When Yb2PdGe6 (Cmce) is calculated with DFT (r2SCAN), the V/N is 20.0 A^3/atom. Experimentally, it has a volume of 19.70 Å³/atom (293 K, diffraction).
We ran DFT (r2SCAN) on AgRh₂S₄ (Fd3̄m) and found that its V/N is 18.3 A^3/atom.
When La₂MgPt₂Zn₃ (Cm) is calculated with DFT (r2SCAN), the V/N is 20.9 A^3/atom.
We ran r²SCAN+U on Rb₂CdMnF₆ (Fm3̄m) and found that its V/N is 16.2 A^3/atom.
When Cu₃Ag (P1̄) is calculated with DFT (r2SCAN), the V/N is 12.9 A^3/atom.
We ran DFT (r2SCAN) on BaLaNi₂Ge₄ (Amm2) and found that its V/N is 20.5 A^3/atom.
When Sc₂AuIn (P4/mmm) is calculated with DFT (r2SCAN), the V/N is 20.9 A^3/atom.
We ran r²SCAN+rVV10 on Ba₆TlSb₂I₃ (C2/m) and found that its V/N is 45.2 A^3/atom.